First-principles data

Crystal; Space group; System; experiment; Functional; Remark; top zone-centre optical mode [1/cm]
LaScF6; #225; -; -; SevenNet-l3i5 (machine-learned potential); without LO-TO splitting; 597
NbAuAl; #187; -; -; r2SCAN meta-GGA; without LO-TO splitting; 341
NaAgSe; #67; -; -; DFT (PBEsol); without LO-TO splitting; 246
BeCd2ZnSe4; R3m; -; -; DFT (PBEsol); without LO-TO splitting; 523
K3Na6As2P; #71; (010)-plane biaxial strain: +3%, cell clamped out of plane; -; HSE06 hybrid DFT; without LO-TO splitting; 197
ordered Pd4Te0.5S0.5; #81; under biaxial strain of -1.6% in the (001) plane; -; r2SCAN meta-GGA; without LO-TO splitting; 271
CaSn2; #164; +3% strain applied along the [11-20] axis; -; optPBE-vdW; without LO-TO splitting; 151
NbAgCo4; #216; in the NbAgCu4 lattice; -; HSE06 hybrid DFT; "doubtful: the run may have ended in a false, metastable or unconverged electronic or spin state; without LO-TO splitting"; 359
CdSnBiSb; #24; -; -; DFT (PBEsol); without LO-TO splitting; 170
RhAsSe; #198; (111)-plane biaxial strain: +1.5%, cell clamped out of plane; -; r2SCAN meta-GGA; without LO-TO splitting; 263
BaPtTeO6; #149; -; -; PET-OMat-S (machine-learned potential); without LO-TO splitting; 630
In2Al2P3As; #115; +3% strain applied along the [110] axis; -; HSE06 hybrid DFT; without LO-TO splitting; 417
SrBi2O4; C2/m; +0.75% biaxial strain in the (100) plane; -; rVV10; without LO-TO splitting; 629
gold tribromide (AuBr3); #2; under 3 GPa; -; rVV10; without LO-TO splitting; 230
In3BSbPAs2; #8; -; -; PET-MAD-S 1.6 (machine-learned potential); without LO-TO splitting; 594
pilsenite (Bi4Te3); -; under 1.5 GPa; Bi4Te3 (R-3m): highest zone-centre phonon 132.2 cm⁻¹ (film, 50 nm, Raman); r2SCAN+D3(BJ); without LO-TO splitting; 142
ZrTiW4Mo6; C2/m; -; -; r2SCAN meta-GGA; without LO-TO splitting; 290
AuCrO2; #194; -; -; HISS; "not the ground state; without LO-TO splitting"; 740
BeHgZn2Te4; P-4m2; -; -; SevenNet-l3i5 (machine-learned potential); without LO-TO splitting; 401
Sr2SBr2; R-3m; -; -; HSE06+D3; without LO-TO splitting; 232
ScSBr; #12; -; -; DFT-LDA; without LO-TO splitting; 353
Ba3Ti2O7; #139; -; -; SevenNet-0+D3(BJ) (machine-learned potential); without LO-TO splitting; 604
ZrRh2Li; #123; -; -; r2SCAN meta-GGA; without LO-TO splitting; 446
monoclinic zinc tungstate; -; -; highest zone-centre phonon 906 cm⁻¹ (Raman spectroscopy); r2SCAN meta-GGA; without LO-TO splitting; 901
RbNaZn2As2; #164; -; -; PET-OMat-S (machine-learned potential); without LO-TO splitting; 230
ZnHg2Te3; #119; -; -; r2SCAN meta-GGA; without LO-TO splitting; 169
Hf3Nb5Ru4; #139; -1% strain applied along the [001] axis; -; DFT (PBEsol); without LO-TO splitting; 228
SbGa2NAs2; #44; -; -; r2SCAN meta-GGA; without LO-TO splitting; 380
Mg2CdZn3Te6; #156; -; -; r2SCAN meta-GGA; without LO-TO splitting; 289
RbIBr2; P63/mmc; -; -; BEEF-vdW; "doubtful: it relaxed to a cell whose proportions differ from the given one's by over 8%; without LO-TO splitting"; 190
Sc3Zn2Ga; #164; under biaxial strain of -0.8% in the (0001) plane; -; r2SCAN meta-GGA; without LO-TO splitting; 244
Ba2Sb2S5; #14; -; -; r2SCAN meta-GGA; without LO-TO splitting; 362